Relaxed structures from a DFT study of InP (F-43m) with Sn on 1.56% of the P sites (3.1×10²⁰ cm⁻³); periodic array of neutral dopants, at the undoped r2SCAN+rVV10 lattice

They can include metastable forms, forms that only their symmetry keeps from distorting, and reference structures, such as a clean host or a free molecule. Many lattices were held, and may come from another functional.

A doped cell at another concentration (32 In, 31 P and 1 Sn atoms), relaxed in r2SCAN on the undoped crystal's lattice:
64
Lattice="11.7714 0 0 0 11.7714 0 0 0 11.7714" pbc="T T T"
In 8.812 2.953 0.018
In 11.765 5.907 0.018
In 2.952 8.812 0.018
In 5.907 11.765 0.018
P 1.474 1.473 1.47
P 7.36 1.473 1.47
P 4.418 4.418 1.469
P 10.301 4.418 1.473
P 1.473 7.36 1.47
P 7.359 7.359 1.47
P 4.418 10.3 1.472
P 10.3 10.299 1.468
In 2.943 0.003 2.942
In 0.004 2.942 2.942
In 5.907 2.952 2.922
In 2.953 5.907 2.922
In 8.831 5.887 2.942
In 5.887 8.831 2.942
In 11.766 8.813 2.923
In 8.812 11.766 2.923
P 4.455 1.473 4.375
P 10.264 1.473 4.376
P 7.362 4.418 4.411
P 1.474 4.455 4.374
P 4.419 7.361 4.411
P 10.3 7.357 4.411
P 1.473 10.265 4.376
P 7.357 10.3 4.41
In 3.042 3.042 5.789
In 11.684 11.684 5.795
In 5.888 0.002 5.886
In 8.831 2.944 5.886
In 0.003 5.887 5.887
In 5.908 5.908 5.876
In 2.944 8.831 5.886
In 8.813 8.812 5.876
Sn 1.48 1.478 7.354
P 7.36 1.473 7.356
P 4.457 4.456 7.356
P 10.265 4.454 7.357
P 1.474 7.36 7.356
P 7.361 7.36 7.356
P 4.454 10.264 7.357
P 10.264 10.265 7.355
In 8.831 0.003 8.826
In 5.889 2.943 8.826
In 2.943 5.887 8.826
In 8.812 5.906 8.835
In 0.002 8.831 8.825
In 5.907 8.812 8.835
In 11.683 3.036 8.919
In 3.037 11.682 8.92
P 4.456 1.473 10.337
P 10.265 1.474 10.337
P 7.357 4.418 10.301
P 1.473 4.455 10.337
P 4.418 7.357 10.301
P 10.3 7.361 10.301
P 1.473 10.264 10.336
P 7.362 10.3 10.301
In 0.003 0.003 11.77
In 2.944 2.944 11.769
In 5.887 5.887 11.77
In 8.83 8.83 11.77

A doped cell (64 In, 63 P and 1 Sn atoms), relaxed in r2SCAN on the undoped crystal's lattice:
128
Lattice="0 11.7714 11.7714 11.7714 0 11.7714 11.7714 11.7714 0" pbc="T T T"
In 0.001 0.001 -0.001
In 2.942 2.942 -0.001
In 5.885 5.885 0
In 8.829 8.829 0
P 1.471 1.471 1.47
P 4.414 4.414 1.472
P 7.357 7.357 1.471
P 10.3 10.3 1.472
In 2.942 0.001 2.943
In 0.001 2.942 2.943
In 5.885 2.946 2.943
In 2.946 5.885 2.943
In 8.829 5.885 2.943
In 5.885 8.829 2.943
In 11.768 8.829 2.943
In 8.829 11.768 2.943
P 4.415 1.472 4.414
P 1.472 4.415 4.414
P 7.357 4.414 4.414
P 4.414 7.357 4.414
P 10.3 7.357 4.414
P 7.357 10.3 4.414
P 13.243 10.299 4.414
P 10.299 13.243 4.414
In 5.886 0.001 5.886
In 2.943 2.943 5.886
In 8.829 2.942 5.887
In 0.001 5.886 5.886
In 5.885 5.885 5.883
In 11.773 5.885 5.887
In 2.942 8.829 5.887
In 8.829 8.829 5.883
In 14.714 8.829 5.886
In 5.885 11.773 5.887
In 11.771 11.771 5.886
In 8.829 14.714 5.886
P 7.357 7.357 7.349
P 7.359 1.471 7.357
P 4.415 4.415 7.357
P 10.263 4.452 7.357
P 1.471 7.359 7.357
P 13.243 7.355 7.357
P 4.452 10.263 7.357
P 10.299 10.299 7.357
P 16.186 10.299 7.357
P 7.355 13.243 7.357
P 13.243 13.243 7.357
P 10.299 16.186 7.357
In 8.829 0.001 8.827
In 5.886 2.942 8.828
In 2.942 5.886 8.828
In 8.809 5.906 8.834
In 14.713 5.885 8.827
In 0.001 8.829 8.827
In 5.906 8.809 8.834
In 11.772 8.829 8.828
In 17.657 8.829 8.832
In 8.829 11.772 8.828
In 14.715 11.771 8.829
In 5.885 14.713 8.827
In 11.771 14.715 8.829
In 8.829 17.657 8.832
In 11.678 3.036 8.922
In 3.036 11.678 8.922
P 10.263 1.471 10.337
P 7.354 4.415 10.301
P 13.243 4.452 10.337
P 4.415 7.354 10.301
P 10.299 7.36 10.301
P 16.186 7.357 10.3
P 1.471 10.263 10.337
P 7.36 10.299 10.301
P 13.243 10.299 10.301
P 19.128 10.3 10.3
P 4.452 13.243 10.337
P 10.299 13.243 10.301
P 16.186 13.243 10.301
P 7.357 16.186 10.3
P 13.243 16.186 10.301
P 10.3 19.128 10.3
In 5.885 5.885 11.771
In 11.766 5.906 11.791
In 8.829 8.829 11.771
In 14.717 8.829 11.771
In 5.906 11.766 11.791
In 11.772 11.772 11.771
In 17.657 11.768 11.771
In 8.829 14.717 11.771
In 14.714 14.714 11.771
In 20.58 14.719 11.791
In 11.768 17.657 11.771
In 14.719 20.58 11.791
P 10.299 4.415 13.246
P 7.357 7.357 13.243
P 13.251 7.357 13.243
P 4.415 10.299 13.246
P 10.299 10.299 13.24
P 16.186 10.3 13.243
P 13.243 13.243 13.245
P 19.129 13.235 13.243
P 7.357 13.251 13.243
P 10.3 16.186 13.243
P 16.187 16.187 13.24
P 13.235 19.129 13.243
In 8.829 5.885 14.715
In 5.885 8.829 14.715
In 11.766 8.809 14.694
In 8.809 11.766 14.694
In 14.713 11.773 14.715
In 11.773 14.713 14.715
In 17.677 14.719 14.694
In 14.719 17.677 14.694
P 13.243 10.263 16.148
P 10.263 13.243 16.148
P 16.223 13.243 16.148
P 13.243 16.223 16.148
P 10.299 7.354 16.185
P 7.354 10.299 16.185
P 19.132 16.187 16.185
P 16.187 19.132 16.185
In 11.678 11.678 17.564
In 14.807 14.807 17.564
In 17.677 17.677 17.652
In 20.58 20.58 17.652
P 10.263 10.263 19.129
Sn 13.243 13.243 19.129
P 16.223 16.223 19.129
P 19.129 19.129 19.137

A doped cell (64 In, 63 P and 1 Sn atoms, net moment 0.6 μB), relaxed in r2SCAN on the undoped crystal's lattice:
128
Lattice="0 11.7714 11.7714 11.7714 0 11.7714 11.7714 11.7714 0" pbc="T T T"
In 0.002 0.002 0
In 2.94 2.94 0
In 5.886 5.886 0
In 8.828 8.828 0
P 1.471 1.471 1.473
P 4.414 4.414 1.471
P 7.357 7.357 1.471
P 10.3 10.3 1.471
In 2.944 -0.001 2.943
In -0.001 2.944 2.943
In 5.883 2.947 2.945
In 2.947 5.883 2.945
In 8.828 5.886 2.943
In 5.886 8.828 2.943
In 11.767 8.831 2.945
In 8.831 11.767 2.945
P 4.414 1.471 4.414
P 1.471 4.414 4.414
P 7.358 4.414 4.414
P 4.414 7.358 4.414
P 10.3 7.357 4.414
P 7.357 10.3 4.414
P 13.243 10.3 4.414
P 10.3 13.243 4.414
In 5.886 -0.001 5.885
In 2.943 2.943 5.886
In 8.828 2.94 5.888
In -0.001 5.886 5.885
In 5.883 5.883 5.881
In 11.774 5.886 5.888
In 2.94 8.828 5.888
In 8.831 8.831 5.881
In 14.715 8.829 5.885
In 5.886 11.774 5.888
In 11.772 11.772 5.886
In 8.829 14.715 5.885
P 7.357 7.357 7.344
P 7.355 1.471 7.357
P 4.414 4.414 7.357
P 10.261 4.453 7.357
P 1.471 7.355 7.357
P 13.243 7.359 7.357
P 4.453 10.261 7.357
P 10.3 10.3 7.357
P 16.186 10.3 7.357
P 7.359 13.243 7.357
P 13.243 13.243 7.357
P 10.3 16.186 7.357
In 8.828 0.002 8.826
In 5.886 2.944 8.83
In 2.944 5.886 8.83
In 8.806 5.908 8.833
In 14.712 5.886 8.826
In 0.002 8.828 8.826
In 5.908 8.806 8.833
In 11.77 8.829 8.83
In 17.655 8.831 8.833
In 8.829 11.77 8.83
In 14.714 11.772 8.828
In 5.886 14.712 8.826
In 11.772 14.714 8.828
In 8.831 17.655 8.833
In 11.676 3.038 8.924
In 3.038 11.676 8.924
P 10.261 1.472 10.339
P 7.355 4.416 10.302
P 13.243 4.453 10.339
P 4.416 7.355 10.302
P 10.298 7.359 10.302
P 16.186 7.357 10.3
P 1.472 10.261 10.339
P 7.359 10.298 10.302
P 13.243 10.3 10.3
P 19.129 10.3 10.3
P 4.453 13.243 10.339
P 10.3 13.243 10.3
P 16.186 13.243 10.3
P 7.357 16.186 10.3
P 13.243 16.186 10.3
P 10.3 19.129 10.3
In 5.886 5.886 11.771
In 11.767 5.908 11.794
In 8.829 8.829 11.771
In 14.719 8.831 11.769
In 5.908 11.767 11.794
In 11.77 11.77 11.771
In 17.655 11.767 11.769
In 8.831 14.719 11.769
In 14.715 14.715 11.771
In 20.578 14.718 11.794
In 11.767 17.655 11.769
In 14.718 20.578 11.794
P 10.298 4.416 13.245
P 7.357 7.357 13.243
P 13.256 7.357 13.243
P 4.416 10.298 13.245
P 10.298 10.298 13.241
P 16.186 10.3 13.243
P 13.243 13.243 13.241
P 19.129 13.23 13.243
P 7.357 13.256 13.243
P 10.3 16.186 13.243
P 16.188 16.188 13.241
P 13.23 19.129 13.243
In 8.829 5.886 14.714
In 5.886 8.829 14.714
In 11.767 8.806 14.692
In 8.806 11.767 14.692
In 14.712 11.774 14.714
In 11.774 14.712 14.714
In 17.679 14.718 14.692
In 14.718 17.679 14.692
P 13.243 10.261 16.147
P 10.261 13.243 16.147
P 16.224 13.243 16.147
P 13.243 16.224 16.147
P 10.298 7.355 16.184
P 7.355 10.298 16.184
P 19.13 16.188 16.184
P 16.188 19.13 16.184
In 11.676 11.676 17.562
In 14.809 14.809 17.562
In 17.679 17.679 17.653
In 20.578 20.578 17.653
P 10.261 10.261 19.128
Sn 13.243 13.243 19.129
P 16.224 16.224 19.128
P 19.129 19.129 19.142
